{"formula": "InAl5As3Sb3", "sg": "P3m1", "xc": "PBEsol", "remark": "without LO-TO splitting", "highest zone-center phonon [cm-1]": 365}
{"formula": "Ag2MgSiSe4", "sg": "I-4", "xc": "AK13", "electron effective mass [m_e]": 0.30}
{"formula": "ScInK2S4", "sg": "P-3m1", "xc": "PET-MAD-S 1.6 (machine-learned potential)", "lowest optical phonon at the zone centre (negative if imaginary) [cm⁻¹]": 52.72}
{"formula": "cobalt monosilicide (CoSi)", "sg": "Pnma", "experiment": "CoSi (P213): highest zone-centre phonon 420 cm⁻¹ (single crystal, infrared reflectivity)", "xc": "PBEsol", "remark": "without LO-TO splitting", "highest zone-center phonon [cm-1]": 465}
{"formula": "Pd2Cl3F5", "sg": "Cm", "xc": "r²SCAN", "volume [Å³/atom]": 16}
{"formula": "OsRbF6", "sg": "R-3m", "xc": "PBEsol", "shear modulus (Hill average) [GPa]": 6.46, "Young's modulus (Hill average) [GPa]": 16.85, "elastic constant C11 [GPa]": 26.40, "elastic constant C12 [GPa]": 12.12, "elastic constant C13 [GPa]": 6.53, "elastic constant C33 [GPa]": 26.07}
{"formula": "fluorite-type nickel disilicide", "case": "+1.2% equibiaxial strain in (111)", "xc": "r²SCAN", "resistivity times mean free path, ρλ (in the basal plane) [10⁻¹⁶ Ω m²]": 13.34, "resistivity times mean free path, ρλ (along c) [10⁻¹⁶ Ω m²]": 14.39, "energy relative to the unstrained cell [meV/atom]": 3.841, "mean in-plane stress, positive in tension [GPa]": 3.719}
{"formula": "Cd2SnPbPBi3", "sg": "P1", "case": "constrained to the Cd2SnPbPSb3 lattice", "xc": "r²SCAN", "remark": "doubtful: the cells may differ in a second way, such as a distortion that only some of them made, so their differences needn't come from the stated change", "lowest optical phonon at the zone centre (negative if imaginary) [cm⁻¹]": 14.00}
{"formula": "Au2Tl2Se3S", "sg": "Amm2", "case": "-1.2% axial strain in the [010] direction", "xc": "r²SCAN", "density of states within about 0.2 eV of the Fermi level [states/eV per atom]": 0.050, "energy relative to the unstrained cell [meV/atom]": 0.350, "uniaxial stress, positive in tension [GPa]": -0.337}
{"formula": "GaCuMn", "sg": "P63/mmc", "xc": "mBEEF", "remark": "doubtful: it includes the strain energy of another functional's geometry", "formation energy [eV/atom]": -0.2}
{"formula": "YCd2AsO6", "sg": "R3", "case": "on the lattice of YCd2SbO6", "xc": "LDA", "calculated smallest direct gap [eV]": 1.490}
{"formula": "AuYSrSeTe2", "sg": "Cmcm", "xc": "PBEsol", "elastic Debye temperature [K]": 206.5}
{"formula": "Pd5NiGeSi2", "sg": "Amm2", "xc": "r²SCAN", "formation energy [eV/atom]": -0.6}
{"formula": "ZnSeF", "sg": "C2", "case": "+2.4% biaxial strain in the (001) plane, other dimensions held", "xc": "MACE-MPA-0+D3(BJ) (machine-learned potential)", "lowest optical phonon at the zone centre (negative if imaginary) [cm⁻¹]": 78.08}
{"formula": "CuNb2CS2", "sg": "P3m1", "case": "at p = 5 GPa", "xc": "PBEsol+DMFT", "calculated band gap [eV]": 0.0}
{"formula": "Au3Hf2Mg", "sg": "P4/mmm", "case": "at p = 5 GPa", "xc": "HSE06", "density of states within about 0.2 eV of the Fermi level [states/eV per atom]": 0.592}
{"formula": "InCd2LiTe3Se", "sg": "Cm", "xc": "HSE06", "mean distance from Te to its 4 nearest neighbours [Å]": 2.810, "mean distance from Se to its 4 nearest neighbours [Å]": 2.638}
{"formula": "Cu2S3", "sg": "Fdd2", "xc": "PBE0-1/3", "calculated smallest direct gap [eV]": 3.098}
{"formula": "Ca4AsP11", "sg": "P1", "case": "-2% equibiaxial strain in (100)", "xc": "r²SCAN", "remark": "without LO-TO splitting", "highest zone-center phonon [cm-1]": 479}
{"formula": "antiferrodistortive strontium titanium trioxide", "case": "+2% uniaxial deformation along [100], cell otherwise fixed", "xc": "PBEsol", "energy relative to the unstrained cell [meV/atom]": 4.514, "uniaxial stress, positive in tension [GPa]": 6.101}
{"formula": "MoTaSi2", "sg": "Pmm2", "xc": "r2SCAN+rVV10", "volume [Å³/atom]": 15}
{"formula": "LiICl2", "sg": "R-3m", "xc": "HSE03", "remark": "without LO-TO splitting", "highest zone-center phonon [cm-1]": 489}
{"formula": "Si3GeC6", "sg": "Cm", "case": "+1.5% (100) biaxial strain, out-of-plane dimension fixed", "xc": "LAK", "calculated band gap [eV]": 1.3}
{"formula": "M-type lutetium orthotantalate", "sg": "C2/c", "xc": "r2SCAN+D3(BJ)-ATM", "remark": "doubtful: it includes the strain energy of another functional's geometry", "formation energy [eV/atom]": -3.6}